Simulation summary

* intermetallic RhCuAl<sub>2</sub> (P4/mmm, #123), neutral Rh-on-Cu antisite defect, 32-atom host supercell: GGA-PBE average nearest-neighbor outward relaxation at the defect site 0.001 angstrom, max. displacement of host atoms 0.009 angstrom
* TiSnS4 (Imma), (110) surface, 10.2 Å film: LDA CBM depth below vacuum 5.63 eV
* MoSSe (P-3m1, #164), two-dimensional structure, 4L: HSE06@PBE calculated VBM–CBM gap 1.17 eV; vs measured: MoSSe (P3m1): optical gap 1.68 eV (film, 1 layer, photoluminescence)
* alpha-quartz SiO<sub>2</sub>: PBE+D3 V/N 12.1 Å³/atom; vs measured: volume 12.56 Å³/atom (diffraction)
* GaIn<sub>5</sub>As<sub>3</sub>Sb<sub>3</sub> (Pm, #6), neutral As-site vacancy (site 1 of 3), vs. pure elements, 24 atoms/cell: PW91 (remark: doubtful: it includes the strain energy of another functional's geometry) defect formation enthalpy ΔH<sub>f</sub> 1.63 eV
* CsK<sub>3</sub>Cl<sub>4</sub> (cesium potassium chloride) (Im-3m, #229): GGA-PBE calculated VBM–CBM gap 4.65 eV
* LaTaO4 (I-4m2): AM05 V/N 16.0 Å³/atom; vs measured: LaTaO4 (Cmc21): volume 13.70 Å³/atom (diffraction)
* CO2 (P3121), (0001) surface, 4.6 Å film: GGA-PBEsol average nearest-neighbor distance 1.290 angstrom, separation of the film's two opposite outermost atomic planes 4.587 angstrom, minimum nearest-neighbour distance 1.184 angstrom
* chalcopyrite ZnGeP2 (I-42d), (110) surface, 7.8 Å film: PBE+D3(BJ) (remark: doubtful: it includes the strain energy of another functional's geometry) E<sub>surf</sub> 0.98 J m-2
* beta-FeB, (001) face, 8.0-Å-thick slab: GGA-PBE work function Φ 4.69 eV; vs measured: FeB (Pnma): work function 3.6 eV
* Na<sub>4</sub>AgCl<sub>5</sub> (sodium silver chloride) (Immm, #71), (100) face, 4.0-Å-thick slab: GGA-PBE E<sub>surf</sub> 0.18 J m-2
* KSbS<sub>2</sub> (C2/c, #15), (001) face, 14.6-Å-thick slab: LAK ionization potential (IP) 4.87 eV